Computed values

PBEsol predicts that Pt has a phonon-limited resistivity at 300 K of 8.3 μΩ cm. In the lab, it shows a resistivity of 10.7 μΩ cm (bulk value).
PBEsol gives IrO2 (P42/mnm) (-1.5% biaxial strain in the (100) plane) a phonon-limited resistivity at 300 K of 8.2 μΩ cm. Experiment gives unstrained IrO2 (P42/mnm) a resistivity of 30 μΩ cm (295 K).
r2SCAN gives blue gold (AuIn<sub>2</sub>) ((001) biaxial strain, ε = +1.6%) a phonon-limited resistivity at 300 K of 8.3 μΩ cm. Experiment gives unstrained AuIn2 (Fm-3m) a resistivity of 6.3 μΩ cm (273 K).
PBEsol predicts that α-NiS (external pressure of 10 GPa) has a phonon-limited resistivity at 300 K of 34.7 μΩ cm.
PBEsol gives C15 ZrMo2 (Fd-3m) (+2.4% biaxial strain in the (001) plane, other dimensions held) a phonon-limited resistivity at 300 K of 14.8 μΩ cm.
PBEsol gives cubic BaCd (Pm-3m) (remark: doubtful) a phonon-limited resistivity at 300 K of 23.1 μΩ cm.
PBEsol predicts that tetragonal Hf<sub>2</sub>Au (I4/mmm) ((001) biaxial strain, ε = +0.8%) has a phonon-limited resistivity at 300 K of 30.4 μΩ cm.
r2SCAN gives rhombohedral ordered Zr<sub>0.5</sub>Ti<sub>0.5</sub>N (R3m) a phonon-limited resistivity at 300 K of 34.0 μΩ cm.